Calculated properties

With DFT-PBEsol, we obtain for monoclinic CGe3Si4 (#8) an electronic DOS in a window of about ±0.4 eV centered on the Fermi energy of 0.102 states/eV per atom, a highest zone-center phonon frequency of the computed cell of 712.8 cm^-1 and a mixing enthalpy with respect to C2/m SiGe and C2/m SiC of 149.1 meV atom⁻¹.
With PET-OMat-S (machine-learned potential), we obtain for cubic ordered Mg0.75Hg0.25Te (#215) (at 2 GPa) a min. optical phonon freq. at Γ (imag. as negative) of 21.56 cm^-1.
With optB88-vdW, we obtain for cubic Pd3V (#221) (+2.4% isotropic strain within the (111) plane) (remark: not the ground state) an average volume per atom of 15 Å³ per atom. As measured, unstrained Pd3V (I4/mmm) has a volume of 14.34 Å³/atom (diffraction).
Calculations on Hf2MoNi (P4/mmm) with DFT-r2SCAN yield an average volume per atom of 17 Å³ per atom.
With MACE-MPA-0 (machine-learned potential), we obtain for hexagonal Cu3Ir2Pt (#187) a min. optical phonon freq. at Γ (imag. as negative) of 42.35 cm^-1.
Calculations on tetragonal CuGaPt2 (#123) (cell parameters taken from Pt2CuAl) with HISS yield an electronic DOS in a window of about ±0.2 eV centered on the Fermi energy of 0.169 states/eV per atom and a Fermi-surface average of v_F of 8.432 10⁵ m/s.
Calculations on CsK3BeBi2 (R3m) with DFT-HSE06 yield a computed energy band gap of 1.1 eV.
With DFT-PBEsol, we obtain for Ta2NbIr (P42/mmc) a bulk modulus K of 255 GPa.
With r2SCAN+D3(BJ), we obtain for LiSe3S5 (P1) (remark: doubtful: this method may have relaxed the cell to another structure than the given one) an electronic DOS in a window of about ±0.4 eV centered on the Fermi energy of 0.173 states/eV per atom.
With DFT-PBEsol, we obtain for tetragonal Ga2Ir2Sc (#139) a min. optical phonon freq. at Γ (imag. as negative) of 56.36 cm^-1.
Calculations on monoclinic AsGa2In2P2Sb (#3) (at 2 GPa) with mBJ yield a computed smallest direct gap of 0.808 eV.
With r2SCAN+D3(BJ), we obtain for KMg4Bi3 (R-3m) a hole eff. mass (directional harmonic avg.) of 0.167 m0.
Calculations on tetragonal platinum monoboride (#129) with PET-OMAD-S (machine-learned potential) (remark: doubtful: it relaxed to a cell whose proportions differ from the given one's by over 8%) yield an average volume per atom of 12 Å³ per atom. Experiment gives PtB (P63/mmc) a volume of 9.91 Å³/atom (diffraction).
With DFT-r2SCAN, we obtain for monoclinic Ca2S2Se3TeZn4 (#5) (remark: without LO-TO splitting) a highest phonon wavenumber at q = 0 (without LO–TO splitting) of 298 cm^-1.
Calculations on hexagonal PtSn2Ti6 (#189) with DFT-PBEsol yield a bulk modulus K of 132 GPa.
With DFT-PBEsol, we obtain for tetragonal CN2Ti3 (#139) a bulk modulus K of 288 GPa.
With DFT-HSE06, we obtain for rhombohedral Al3CoTa2 (#166) (+1% axial strain along [11-20] at fixed cross-section) a min. optical phonon freq. at Γ (imag. as negative) of 104.5 cm^-1.
With MACE-MPA-0 (machine-learned potential), we obtain for Rb2PdO2 (Cmc21) (remark: without LO-TO splitting) a highest phonon wavenumber at q = 0 (without LO–TO splitting) of 402 cm^-1.
With DFT-PBEsol, we obtain for Cr2Mn3Al (P4/mmm) (+1.5% biaxial strain in the (001) plane) a min. optical phonon freq. at Γ (imag. as negative) of 82.58 cm^-1.
With DFT-r2SCAN, we obtain for Ti2TaBi (P4/mmm) an average volume per atom of 19 Å³ per atom.
With DFT-r2SCAN, we obtain for Sc2NiBi (Amm2) a min. optical phonon freq. at Γ (imag. as negative) of 75.95 cm^-1.
With PET-OMAD-S (machine-learned potential), we obtain for rhombohedral C4TaTi2W (#160) (remark: without LO-TO splitting) a highest phonon wavenumber at q = 0 (without LO–TO splitting) of 717 cm^-1.
Calculations on orthorhombic In4NP2Sb (#25) with mBEEF (remark: doubtful: it includes the strain energy of another functional's geometry) yield a formation energy per atom of -0.1 eV per atom.
With DFT-PBEsol, we obtain for pyrite-type silicon diarsenide (#205) an average volume per atom of 18 Å³ per atom. When it is measured, the volume is 18.21 Å³/atom (diffraction).
With TM, we obtain for Nb5Ag (P4/mmm) an electronic DOS in a window of about ±0.2 eV centered on the Fermi energy of 1.033 states/eV per atom.
Calculations on orthorhombic Al5PtTaTi (#25) with AM05 yield an electronic DOS in a window of about ±0.2 eV centered on the Fermi energy of 0.499 states/eV per atom.
With DFT-HSE06, we obtain for cubic Ga3Ge4Pt4Zn (#215) an average volume per atom of 18 Å³ per atom.
Calculations on tetragonal Mg5N2Sb2Sr (#139) with DFT-r2SCAN (remark: doubtful: the cell and its end members may not have kept one structure) yield a mixing enthalpy with respect to Pm-3m Sr3NSb and Pm-3m Mg3NSb of 82.03 meV atom⁻¹.
With DFT-HSE06, we obtain for monoclinic Ag4InSe8Y3 (#12) a computed energy band gap of 1.4 eV.
With PBEsol+DMFT, we obtain for rhombohedral AlCu2Ga3O8 (#166) a largest lasting magnetic moment of any d shell in the paramagnetic regime of 0.952 μB and a largest instantaneous d-shell magnetic moment of 0.979 μB.
Calculations on cubic HfW (#227) with PET-OMAD-S (machine-learned potential) yield a formation energy per atom of 0.1 eV per atom.
With GAM, we obtain for hexagonal CSi2Ti6 (#189) an average volume per atom of 14 Å³ per atom.